Computed values

ordered Sn0.5Ge0.5 [No. 12], P = 6 GPa by r2SCAN => computed energy band gap 0.23 eV
KBr2 [No. 12], +1.5% (100) biaxial strain by PBEsol => lattice parameter along the a axis 8.594 Å, unit-cell parameter b 4.980 Å, c-axis length 12.16 Å, crystallographic density Dx 2.691 g/cc, average nearest-neighbor distance ⟨dNN⟩ 2.905 Å, minimum distance from K to its nearest neighbors 3.225 Å
CuGaSn2O6 [R3] by MS-PBEl => atomic volume 11.6 Å³/atom
MoNbTa2P4 [No. 25] by HSE06 => density of states within about 0.2 eV of the Fermi energy 0.275 states/eV per atom
ZnHgO2 [C2/c] by r2SCAN => atomic volume 13.2 Å³/atom
Pt2PdFe [No. 123] by HSE06 => total magnetic moment per atom 1.27 Bohr magnetons per atom
Rb2LuGaBr5Cl [P1] by PBEsol (remark: doubtful) => atomic volume 34.0 Å³/atom
A15 IrMo3, -2% [111] uniaxial strain by HSE06 => computed energy band gap 0.00 eV; vs experiment: unstrained IrMo3 (Pm-3n): band gap 0 eV (a metal, no gap)
rocksalt zinc(II) oxide, +1.5% [001] uniaxial strain by mTASK => computed energy band gap 2.14 eV; vs experiment: unstrained ZnO (P63mc): band gap 3.4 eV
Al4CoRu2 [No. 166], +1% [11-20] uniaxial strain by r2SCAN => lowest Γ-point phonon frequency excluding acoustic modes (imaginary reported as negative) 104.4 cm⁻¹
In3Ga2AlSb6 [P3m1] by PBEsol => lowest Γ-point phonon frequency excluding acoustic modes (imaginary reported as negative) 24.00 cm⁻¹, mean phonon thermal conductivity κph at a temperature of 300 K 7.628 W/m-K, lattice thermal conductivity perpendicular to the c axis at 300 K 8.905 W/m-K, lattice thermal conductivity (κxx + κyy + κzz)/3 at 300 K with one isotope per element 7.689 W/m-K
Cs2ScAlTe4 [C2], +1% biaxial strain in the (001) plane by r2SCAN => lowest Γ-point phonon frequency excluding acoustic modes (imaginary reported as negative) 22.10 cm⁻¹, ε∞ (isotropic average) 4.247, long-wavelength index of refraction (isotropic average) 2.061
AuRb5I4 [No. 139], +0.5% (001) biaxial strain by PBEsol => computed energy band gap 3.01 eV
ZrTiPt [Imma] by LDA (remark: doubtful: it includes the strain energy of another functional's geometry) => heat of formation -0.77 eV per atom
Al2AgCuMg2 [No. 12] by HISS => density of states within about 0.4 eV of the Fermi energy 0.208 states/eV per atom, highest phonon frequency at q = 0 for the cell used in the calculation 418.2 cm⁻¹, enthalpy of mixing ΔH_mix from the Imma end members MgCuAl and MgAgAl 7.134 meV/atom
InAgCa2Te4 [No. 121] by LDA => atomic volume 36.5 Å³/atom
ordered W0.75Mo0.25 [No. 129] by LDA => atomic volume 15.4 Å³/atom
TiHf3CN3 [No. 47] by PBEsol => heat of formation -1.74 eV per atom
Pt5W [No. 155] by r2SCAN => lattice parameter along the a axis 4.815 Å, c-axis length 13.66 Å, crystallographic density Dx 21.05 g/cc, average nearest-neighbor distance ⟨dNN⟩ 2.772 Å
HgCuAgGeTe4 [No. 82] by PET-OMat-S (machine-learned potential) => bulk modulus K 42 GPa
SnZnLi [No. 216] by PBEsol => heat of formation -0.01 eV per atom
calcium silicofluoride [No. 225] by r²SCAN-L => heat of formation -3.55 eV per atom; vs experiment: CaSiF6 (tetragonal): formation enthalpy -2824 kJ/mol, or -3.659 eV/atom (298.15 K)
BiSnCaBa [No. 47] by PBEsol => lowest Γ-point phonon frequency excluding acoustic modes (imaginary reported as negative) 49.59 cm⁻¹
cubic calcium zirconium hexafluoride, +0.8% (001) biaxial strain by r2SCAN => energy relative to the unstrained structure 1.277 meV/atom, average in-plane stress (σxx + σyy)/2 (tensile > 0) 1.283 GPa
SrRhGeSi2 [I4mm] by HSEsol (remark: without LO-TO splitting) => highest phonon wavenumber at q = 0 (without LO–TO splitting) 357 cm⁻¹
Ga2PN [No. 8] by PBEsol => bulk modulus K 115 GPa
MnSe [Cmc21] by PBEsol => atomic volume 23.1 Å³/atom; vs experiment: MnSe (P63mc): volume 24.70 Å³/atom (diffraction)
ordered Ba0.5Ca0.5Sr2InO [No. 139] by PBEsol => atomic volume 27.0 Å³/atom
B2CSe [No. 122] by PBEsol => atomic volume 9.7 Å³/atom
TaSc3O [No. 221] by r²SCAN+D3(BJ) => density of states within about 0.2 eV of the Fermi energy 1.291 states/eV per atom
ordered Ga1.5Al0.5O3 [No. 148] by HSE06 => atomic volume 9.6 Å³/atom
BiLi2RbBr3Cl3 [No. 1], +1% (100) biaxial strain by r2SCAN => atomic volume 32.7 Å³/atom